At the DFT (r2SCAN) level, GaAs (P6_3/mmc) shows a longitudinal sound velocity vl (polycrystalline) of 4.086 km/s, a shear sound speed (polycrystalline) of 1.736 km/s and a θD^el of 218.5 K. Experiment gives GaAs (F-43m) a longitudinal speed of sound of 5.24 km/s and a transverse speed of sound of 3.35 km/s (300 K). Experiment gives GaAs (zincblende, F-43m) a Debye temperature of 344 K (300 K). At the optB88-vdW level, Zr3ScN (Cmcm) shows a DOS within ~0.2 eV of EF of 0.661 states/eV per atom. At the PBE+U level, SrMnTaO5 (C2/c) shows a cell parameter a of 6.559 angstrom, a b of 9.611 angstrom, a unit cell dimension c of 7.589 angstrom and a conventional unit cell angle β of 110.7 degrees. According to DFT (PBE), BaPbSn2O6 (Pmm2) (+2% biaxial strain in the (100) plane) (remark: doubtful) has a harmonic mean of the directional hole effective masses of 1.443 m0 and an energy difference ΔE with respect to the unstrained lattice of 7.997 meV/atom. According to DFT (PBEsol), HfO2 (P42/nmc) (-1% uniaxial strain along [001]) has a lowest optical phonon frequency at Γ (imaginary shown as negative) of 105.6 cm⁻¹. At the rev-vdW-DF2 level, orthorhombic GeS (Pnma) shows an average volume per atom of 20.8 Å³ per atom. Experimentally, it has a volume of 20.54 Å³/atom (diffraction). According to DFT (r2SCAN), HfZr2TiO8 (P2/m) (-1% biaxial strain in the (001) plane) has an average volume per atom of 12.1 Å³ per atom. According to DFT (LDA), a 2D sheet of ordered GaSe0.25S0.75 (-0.8% uniaxial strain in its plane, at right angles to a shortest lattice vector) (remark: doubtful) has an E_vac − E_CBM of 3.98 eV. At the PET-MAD-S 1.6 (machine-learned potential) level, CsO (Immm) shows a lowest optical phonon frequency at Γ (imaginary shown as negative) of 70.36 cm⁻¹. At the DFT (r2SCAN) level, a 2D sheet of GaTe (+4% uniaxial strain in its plane, at right angles to a shortest lattice vector) shows an E_vac − E_CBM of 3.37 eV. According to DFT (r2SCAN), wurtz-stannite MgCu2SiSe4 (-4.5% uniaxial strain along [100], other dimensions held) has a ⟨dNN⟩ of 2.328 angstrom, a min. Mg–1NN distance of 2.515 angstrom and a longest Mg–neighbour distance in the first coordination sphere of 2.549 angstrom. At the hybrid DFT (HSE06) level, CuPt-ordered In0.5Ga0.5As (R3m) (-1.5% biaxial strain in the (0001) plane) shows a computed electronic band gap of 0.56 eV. Experiment gives unstrained In0.5Ga0.5As (alloy, F-43m) a band gap of 0.81 eV. According to DFT (r2SCAN), ZrW2N3 (Immm) has an enthalpy of formation of -0.57 eV atom⁻¹. At the DFT (PBEsol) level, Pt3Ni4 (C2/m) (spins ferromagnetic) shows a net magnetic moment μ of 0.57 Bohr magnetons per atom. At the SevenNet-0 (machine-learned potential) level, beta-Ge3N4 (P6_3/m) (started as P63) shows an enthalpy of formation of -0.12 eV atom⁻¹. Measurements on Ge3N4 (phase not stated) find a formation enthalpy of -15.1 kcal/mol, or -0.0935 eV/atom (298 K). According to DFT (PBE), NaBi2 (Fd-3m) (remark: doubtful) has a DOS within ~0.2 eV of EF of 0.642 states/eV per atom.